Calculated properties

boron subphosphide in R$\bar{3}$m; HSEsol; theoretical smallest direct gap 3.421 eV
CaMgRb$_{2}$Sb$_{2}$ in P$\bar{4}$m2; PBEsol (remark: doubtful); mean electronic relative permittivity 7.077; mean lattice thermal conductivity at 300 K 1.515 W/(m K); lattice thermal conductivity across the c axis at 300 K 1.786 W/(m K); lattice thermal conductivity along the c axis at 300 K 0.971 W/(m K); mean lattice thermal conductivity at 300 K with a single isotope of each element 1.532 W/(m K); long-wavelength refractive index (mean over directions) 2.660
BaCuGe$_{3}$ in I4mm; PBEsol+D3; density of states within about 0.2 eV of the Fermi level 0.228 states/eV per atom
CaS$_{2}$Y in P4/mmm; vdW-DF3-opt2; energy of formation -2.30 eV/atom
ordered In$_{0.4}$Al$_{0.6}$P$_{0.6}$Sb$_{0.4}$ in R3m; LDA; theoretical band gap 0.00 eV
ordered PbSe$_{0.8}$Te$_{0.2}$ in C2/m; r2SCAN; volume 30.5 Å³/atom
AgCu$_{2}$Pd in P4/mmm, constrained to the PdCu$_{2}$In lattice; LDA; theoretical band gap 0.00 eV
Hf2Ta3NbC6 in P-3m1; PBEsol; bulk modulus 308 GPa
Hf$_{2}$O$_{8}$SnV in Cmm2; r2SCAN; volume 11.7 Å³/atom
BiAsS3 in Pmn21; r2SCAN+D3(BJ) (remark: doubtful: the cell and its end members may not have kept one structure); energy of mixing from As2S3 and Bi2S3 in the Pnma structure 47.30 meV/atom
Co$_{2}$SiZn in Cmmm; PBEsol+DMFT; largest lasting moment of a d shell in the paramagnet 0.174 μB; largest instantaneous moment of a d shell 1.311 μB; mass enhancement of the quasiparticles 1.435
zinc sulfide in P3m1, +0.8% equibiaxial strain in (0001); Stillinger-Weber (force field); volume 19.9 Å³/atom; vs lab value: unstrained ZnS (4-layer polytype, P63mc): volume 19.81 Å³/atom (diffraction)
Br$_{6}$MgSn in R$\bar{3}$, -3% equibiaxial strain in (0001); PBEsol (remark: without LO-TO splitting); top optical phonon 231 cm-1
Cd3SnS3Se in R3m; LDA (remark: doubtful: it includes the strain energy of another functional's geometry); energy of formation -0.54 eV/atom
Al$_{3}$Ga$_{2}$InSb$_{6}$ in P3m1, at 3 GPa; HSE06; theoretical smallest direct gap 0.967 eV
GaLaZn in Imm2; PET-MAD-S 1.6 (machine-learned potential); energy of formation -0.64 eV/atom